Calculated properties

[r2SCAN+D3(BJ)-ATM+SOC] rhombohedral ordered InP0.5As0.25Sb0.25 (R3m, No. 160): formation enthalpy = -0.3 eV per atom
[MACE-MPA-0 (machine-learned potential)] orthorhombic ordered WGe0.5Si1.5 (Amm2, No. 38), -0.75% biaxial strain in the (001) plane: ΔE vs. the undeformed cell = 2.975 meV/atom, mean in-plane stress (negative in compression) = -4.635 GPa
[PET-OMat-S (machine-learned potential)] hexagonal Na6MnO4 (P63mc, No. 186): VRH shear modulus G = 20.47 GPa, VRH-averaged elastic modulus E = 53.94 GPa, elastic stiffness constant C11 = 77.12 GPa, elastic stiffness constant C12 = 40.73 GPa, elastic stiffness constant C13 = 32.89 GPa, elastic stiffness constant C33 = 77.24 GPa
[SevenNet-0 (machine-learned potential)] monoclinic In4Ga2PAs5 (C2, No. 5): formation enthalpy = -0.3 eV per atom
[PET-OMat-S (machine-learned potential)] BaSrTi2O6 (P4/mmm), P4/mmm order with 67% unlike pairs: configurational energy (Fm-3m ordering taken as zero) = -2.647 meV/atom
[PBE+U] trigonal LiNiFeF6 (P321, No. 150): unit-cell edge length a = 8.696 Å, c lattice constant = 4.612 Å
[DFT (PBEsol)] TiPt2Al3 (P-3m1): density of states within about 0.2 eV of the Fermi energy = 0.754 states/eV per atom
[Stillinger-Weber (force field)] HgZnS2 (P3m1): VRH shear modulus G = 28.10 GPa, VRH-averaged elastic modulus E = 76.10 GPa, elastic stiffness constant C11 = 130.3 GPa, elastic stiffness constant C12 = 67.38 GPa, elastic stiffness constant C13 = 63.95 GPa, elastic stiffness constant C33 = 130.1 GPa
[Tersoff (force field)] CSi3 (P3m1), -0.5% uniaxial strain along [0001]: atomic volume = 14 Å³/atom
[DFT (PBEsol)] MoSi2-type Au2Al (I4/mmm, No. 139): unit-cell edge length a = 3.328 Å, c lattice constant = 8.724 Å, D_calc = 14.46 g/cm³, mean nearest-neighbor separation = 2.723 Å
[PET-MAD-S 1.6 (machine-learned potential)] trigonal TaWMo3P5 (P3m1, No. 156): elastic stiffness constant C44 = 150.5 GPa
[HSE06@PBE] ordered W0.5Mo0.5Te2, ultrathin sheet: ionisation energy = 4.9 eV
[SCAN] Ca2GeO4 (Pbam): hole effective mass (harmonic mean over directions) = 1.950 m_0
[DFT (PBEsol)] cubic OsNi2Si (Fm-3m, No. 225): D_calc = 11.94 g/cm³, mean nearest-neighbor separation = 2.475 Å, unit-cell edge length a = 5.716 Å, mean distance between the osmium site and the 8 closest atoms = 2.475 Å
[DFT (r2SCAN)] hexagonal InGaO3 (P63/mmc, No. 194): atomic volume = 12 Å³/atom [expt.: volume = 11.42 Å³/atom (diffraction)]
[DFT (PBEsol)] monoclinic ordered Cs0.5Rb0.5BiF4 (P2/m, No. 10), +1% biaxial strain in the (010) plane (remark: doubtful): electron effective mass m* = 1.21 m_0